Simulation summary

crystal & symmetry & case & method & remark & computed E$_g$ (direct) [eV] & experiment \\
\hline
KLiTa$_2$O$_6$ & R3, No. 146 & - & HSE06@PBE & - & 4.459 & - \\
KF (potassium fluoride) & Fm$\bar{3}$m, No. 225 & +1% axial strain in the [001] direction & HSE06 hybrid DFT & - & 8.230 & unstrained KF (rock salt, Fm-3m): band gap 10.8 eV (mostly low-temperature values) \\
CuInW$_2$O$_8$ & C2/c, No. 15 & -2.4% (100) biaxial strain & GGA-PBEsol & - & 0.718 & - \\
CdBe4SSe4 & Imm2 & - & PBE+SOC & - & 2.335 & - \\
Cd5HgS2Se4 & P3m1 & - & r2SCAN+D3(BJ) & - & 0.591 & - \\
SnSiC$_2$ & P3m1, No. 156 & -1.5% (0001) biaxial strain & GW (G0W0 from PBE) & - & 3.005 & - \\
monoclinic HfO2 & P21/c & +3% uniaxial strain along [010] & GGA-PBE & - & 4.138 & unstrained HfO2 (monoclinic, P21/c): smallest direct gap 5.61 eV (powder, 300 K, diffuse reflectance) \\
KNO$_2$ (potassium nitrite) & Cm, No. 8 & - & GGA-PBE & - & 2.599 & - \\
LaNaOS & P4/nmm, No. 129 & - & GGA-PBE & - & 3.141 & - \\
Zr8O13 & R-3 & - & HSEsol & - & 1.224 & - \\
YGaAl4N6 & Cm & - & GGA-PBE & - & 2.897 & - \\
Zn$_6$GaAl$_3$O$_{12}$ & Cm, No. 8 & (001)-plane biaxial strain: +2%, cell clamped out of plane & AM05 & - & 1.510 & - \\
ZrPtS$_2$Se$_2$ & - & two-dimensional crystal, ε$_{xx}$ = +4.5%, other strain components zero, x ∥ shortest lattice vector & WC & - & 1.026 & - \\
Ta$_2$O$_5$ (tantalum pentoxide) & I4/mmm, No. 139 & at p = 10 GPa & GGA-PBEsol & - & 1.868 & Ta2O5 (Amm2) at ambient pressure: band gap 4.0 eV (powder, diffuse reflectance) \\
Li2BiNbO6 & P4/m & - & r2SCAN meta-GGA & doubtful: the gap is so narrow that the bands may be crossed or inverted & 0.344 & - \\
SnS (tin monosulfide) & R3m, No. 160 & - & rev-vdW-DF2 & doubtful: the gap is so narrow that the bands may be crossed or inverted & 0.044 & SnS (α, orthorhombic): smallest direct gap 1.3 eV \\